First-principles data

DFT (PBEsol) run on BaZrO3 [I4/mcm, tetragonal], under biaxial strain of +3% in the (001) plane, other dimensions fixed (remark: without LO-TO splitting) finished: highest-frequency Γ mode without LO–TO splitting = 738 cm^-1; vs measured: unstrained BaZrO3 (cubic perovskite, Pm-3m): highest zone-centre phonon = 516 cm⁻¹ (single crystal, infrared reflectivity with Kramers-Kronig analysis)
HISS run on Cd2HgZnTe4 [P3m1, trigonal], shear strain of +4.5% between the [0001] and [11-20] directions (remark: without LO-TO splitting) finished: highest-frequency Γ mode without LO–TO splitting = 182 cm^-1
DFT (PBEsol) run on Ba3P2O2Se6 [P-3m1, trigonal], biaxial ε∥ = +1.5%, (0001) plane (remark: without LO-TO splitting) finished: highest-frequency Γ mode without LO–TO splitting = 1055 cm^-1
r2SCAN meta-GGA run on V5Ni [Cmmm, orthorhombic] (remark: without LO-TO splitting) finished: highest-frequency Γ mode without LO–TO splitting = 306 cm^-1
PET-OMat-S (machine-learned potential) run on TiPd5Zn [P4/mmm] (remark: without LO-TO splitting) finished: highest-frequency Γ mode without LO–TO splitting = 231 cm^-1
DFT (PBEsol) run on Ge2C3 [C2/m, monoclinic] (remark: without LO-TO splitting) finished: highest-frequency Γ mode without LO–TO splitting = 910 cm^-1
PET-OMat-S (machine-learned potential) run on In5Al3P4Sb4 [R3m] (remark: without LO-TO splitting) finished: highest-frequency Γ mode without LO–TO splitting = 423 cm^-1
DFT-LDA run on AlN [F-43m, cubic], shear strain of +2.4% between the [001] and [110] directions (remark: without LO-TO splitting) finished: highest-frequency Γ mode without LO–TO splitting = 673 cm^-1; vs measured: AlN (F-43m): highest zone-centre phonon = 646 cm⁻¹ (film, infrared spectroscopic ellipsometry)
DFT (PBEsol) run on LaNiAl4Ge2 [R-3m, rhombohedral], biaxial ε∥ = +2%, (0001) plane (remark: without LO-TO splitting) finished: highest-frequency Γ mode without LO–TO splitting = 329 cm^-1
DFT (PBEsol) run on Ba3SrHf4O12 [Amm2, orthorhombic], under biaxial strain of +3.6% in the (001) plane, other dimensions fixed (remark: without LO-TO splitting) finished: highest-frequency Γ mode without LO–TO splitting = 751 cm^-1
r2SCAN meta-GGA run on BeHg2ZnTe4 [R3m, rhombohedral], biaxial ε∥ = -1.2%, (10-10) plane (remark: without LO-TO splitting) finished: highest-frequency Γ mode without LO–TO splitting = 466 cm^-1
MEAM (force field) run on VPd3 [Pm-3m], +2.4% biaxial strain in the (111) plane, other dimensions held (remark: not the ground state; without LO-TO splitting) finished: highest-frequency Γ mode without LO–TO splitting = 234 cm^-1
HSE06+D3 run on H [P6_3/mmc, hexagonal], at 4 gigapascals (remark: without LO-TO splitting) finished: highest-frequency Γ mode without LO–TO splitting = 4435 cm^-1
r2SCAN+rVV10 run on Pb2TeI2 [R-3m] (remark: without LO-TO splitting) finished: highest-frequency Γ mode without LO–TO splitting = 118 cm^-1
DFT (PBEsol) run on Mg3Zn4S7 [R3m, rhombohedral] (remark: without LO-TO splitting) finished: highest-frequency Γ mode without LO–TO splitting = 412 cm^-1
PET-OMat-S+D3(BJ) (machine-learned potential) run on KAgRbIrH6 [F-43m, cubic] (remark: without LO-TO splitting) finished: highest-frequency Γ mode without LO–TO splitting = 2243 cm^-1
DFT (PBEsol) run on CoAg5 [Cmmm, orthorhombic] (remark: not the ground state; without LO-TO splitting) finished: highest-frequency Γ mode without LO–TO splitting = 191 cm^-1
PET-OMat-S (machine-learned potential) run on Mn6InGaC2 [Fm-3m, cubic], +2% uniaxial deformation along [001], cell otherwise fixed (remark: without LO-TO splitting) finished: highest-frequency Γ mode without LO–TO splitting = 649 cm^-1
HSE06 hybrid DFT run on MgYCu4 [F-43m, cubic] (remark: without LO-TO splitting) finished: highest-frequency Γ mode without LO–TO splitting = 242 cm^-1
DFT (PBEsol) run on Ni4ZnAs3 [P-6m2, hexagonal] (remark: without LO-TO splitting) finished: highest-frequency Γ mode without LO–TO splitting = 315 cm^-1
r2SCAN meta-GGA run on Al5Sb3O3 [Pmm2] (remark: without LO-TO splitting) finished: highest-frequency Γ mode without LO–TO splitting = 1082 cm^-1
HSE06 hybrid DFT run on MgCd2Zn3Te6 [P3m1, trigonal] (remark: without LO-TO splitting) finished: highest-frequency Γ mode without LO–TO splitting = 278 cm^-1
DFT (PBEsol) run on Zr5Te [C2/m, monoclinic] (remark: without LO-TO splitting) finished: highest-frequency Γ mode without LO–TO splitting = 185 cm^-1
DFT (PBEsol) run on MgCd4S3Te2 [R3m], on the lattice of MgZn4S3Te2 (remark: without LO-TO splitting) finished: highest-frequency Γ mode without LO–TO splitting = 385 cm^-1